Simulation summary

HSE03 run on In₃Ga₂AlSb₆ in Cm, monoclinic finished: theoretical smallest direct gap = 0.455 eV
PBEsol run on TiSnSi2O8 in Pmmm finished: theoretical smallest direct gap = 1.415 eV
LDA run on Ge3Si3N8 in C2, +2.4% uniaxial strain along [001] finished: theoretical smallest direct gap = 3.247 eV
HSE06@PBE run on Cd4SnSiO8 in I-4, +0.75% uniaxial strain along [001] finished: theoretical smallest direct gap = 2.477 eV
PBE run on KO₃Br in R3m, rhombohedral, ε_[11̄00] = +0.8%, uniaxial finished: theoretical smallest direct gap = 3.887 eV
HSE06 run on Zn₂Al₂O₅ in P6₃/mmc, hexagonal, P = 12 GPa finished: theoretical smallest direct gap = 4.130 eV
HSE06@PBE run on Al5InTe3Se3, sheet, +2% biaxial strain in its plane finished: theoretical smallest direct gap = 2.271 eV
r²SCAN run on Ge₄SeTe₃ in C2/m, monoclinic finished: theoretical smallest direct gap = 0.261 eV
GW (G0W0 from PBE) run on Mg₃ZnO₄ in R3̄m, rhombohedral finished: theoretical smallest direct gap = 5.144 eV
PBE0 run on W₂S₃Se in Cm, monoclinic, (100) in-plane biaxial strain of +2% finished: theoretical smallest direct gap = 2.740 eV
PBE0@PBE run on SnSSe in P6₃mc, hexagonal, (0001) biaxial strain, ε∥ = +1.5%, ε⊥ = 0 finished: theoretical smallest direct gap = 2.324 eV
PBE0 run on rutile titanium dioxide in P4₂/mnm, tetragonal, (001) in-plane biaxial strain of -0.5% finished: theoretical smallest direct gap = 4.087 eV [experiment: unstrained TiO2 (rutile, P42/mnm): smallest direct gap = 3.2 eV]
HSE06@PBE run on YGe2SbTe5 in P3m1, +0.8% uniaxial strain along [0001] finished: theoretical smallest direct gap = 0.844 eV
PBE0 run on tetragonal perovskite lead titanate, (001) in-plane biaxial strain of +1% finished: theoretical smallest direct gap = 4.700 eV
PBEsol run on baddeleyite-type hafnium oxide, (001) biaxial strain, ε∥ = +1.5%, ε⊥ = 0 finished: theoretical smallest direct gap = 4.009 eV [experiment: unstrained HfO2 (monoclinic, P21/c): smallest direct gap = 5.61 eV (powder, 300 K, diffuse reflectance)]
HSE06@PBE run on BaCaF₄ in P4/mmm, tetragonal, (001) in-plane biaxial strain of +3% finished: theoretical smallest direct gap = 8.476 eV
HSE06@PBE run on Al4As3PO16 in I-4, +3% uniaxial strain along [001] finished: theoretical smallest direct gap = 6.243 eV
PBE run on Ti₃N₂O₃ in Cm, monoclinic, (010) biaxial strain, ε∥ = +1%, ε⊥ = 0 finished: theoretical smallest direct gap = 1.702 eV
HSE06 run on Pb3SnTi2O9 in P4/mmm finished: theoretical smallest direct gap = 2.983 eV
mBJ run on Mg₃CdZn₄O₈ in Pm, monoclinic finished: theoretical smallest direct gap = 2.980 eV
LDA run on Sc2Ge2Te5 in P-3m1, -3% biaxial strain in the (0001) plane finished: theoretical smallest direct gap = 0.854 eV
LDA run on hafnium silicate (HfSiO₄) in R3̄m, rhombohedral, (0001) in-plane biaxial strain of +1.5% finished: theoretical smallest direct gap = 4.654 eV
HSE06@PBE run on ideal beta-cristobalite germanium dioxide in Fd3̄m, cubic, (110) in-plane biaxial strain of -1% finished: theoretical smallest direct gap = 4.471 eV [experiment: unstrained GeO2 (rutile, P42/mnm): band gap = 4.68 eV]
HSE06@PBE run on In₃Ga₃Se₅Te in Cm, monoclinic finished: theoretical smallest direct gap = 1.044 eV
HSE06@PBE run on InGaAsP in Cm finished: theoretical smallest direct gap = 0.842 eV
PW91 run on ScInN2 in P4/mmm finished: theoretical smallest direct gap = 0.627 eV
GW (G0W0 from LDA) run on WMoSe₃Te in P3m1, trigonal, ε_[11̄00] = -1.5%, uniaxial (remark: doubtful) finished: theoretical smallest direct gap = 1.283 eV
HSE06@PBE run on tantalum pentoxide (Ta₂O₅) in C2/m, monoclinic, initialized in the C2 phase finished: theoretical smallest direct gap = 3.943 eV [experiment: Ta2O5 (Amm2): band gap = 4.0 eV (powder, diffuse reflectance)]
mBJ run on Pb₂HfTiO₆ in Fm3̄m, cubic, ε_[110] = +2.4%, uniaxial finished: theoretical smallest direct gap = 3.169 eV
PBEsol run on yttrium tantalate (YTaO₄) in P4̄m2, tetragonal, P = 5 GPa finished: theoretical smallest direct gap = 2.907 eV [experiment: YTaO4 (C2/c) at ambient pressure: optical gap = 5.0 eV (single crystal, absorption edge from Tauc plots of polarized transmittance)]
PBE run on K₂As₂SnS₆ in P3̄, trigonal finished: theoretical smallest direct gap = 1.302 eV
HSE06 run on GeSb2Te4, sheet finished: theoretical smallest direct gap = 0.733 eV